Calculated properties

- CoRu3AgCd3 (P4mm): PET-OMat-S (machine-learned potential) (remark: without LO-TO splitting) highest phonon wavenumber at q = 0 (without LO–TO splitting) 206 cm-1
- LaTiO2S (P4/mmm): PET-OMat-S (machine-learned potential) (remark: without LO-TO splitting) highest phonon wavenumber at q = 0 (without LO–TO splitting) 447 cm-1
- 4H-Ge (P63/mmc), +0.75% biaxial strain in the (0001) plane: DFT (LDA) (remark: without LO-TO splitting) highest phonon wavenumber at q = 0 (without LO–TO splitting) 284 cm-1 [experiment: Ge (Fd-3m): highest zone-centre phonon 300 cm⁻¹ (at room temperature, by Raman spectroscopy, on intrinsic Ge)]
- pyrite-type RuS2 (Pa-3), at 6 GPa: PET-OMAD-S+D3(BJ) (machine-learned potential) (remark: without LO-TO splitting) highest phonon wavenumber at q = 0 (without LO–TO splitting) 458 cm-1
- Cd2GaTaAs4 (Pmm2): DFT-PBEsol (remark: without LO-TO splitting) highest phonon wavenumber at q = 0 (without LO–TO splitting) 256 cm-1
- ZrSi3CGe3 (Pmm2): PET-OMAD-S (machine-learned potential) (remark: without LO-TO splitting) highest phonon wavenumber at q = 0 (without LO–TO splitting) 697 cm-1
- GeSi3 (P3m1), on the lattice of SnSi3: DFT-PBE (remark: without LO-TO splitting) highest phonon wavenumber at q = 0 (without LO–TO splitting) 421 cm-1 [experiment: Si0.75Ge0.25 (diamond-type random alloy, Fd-3m): highest zone-centre phonon 502 cm⁻¹ (film, 300 K, Raman scattering)]
- CsK3Cl4 (Pm-3m), (001) in-plane biaxial strain of +1.6%: DFT-PBE (remark: without LO-TO splitting) highest phonon wavenumber at q = 0 (without LO–TO splitting) 162 cm-1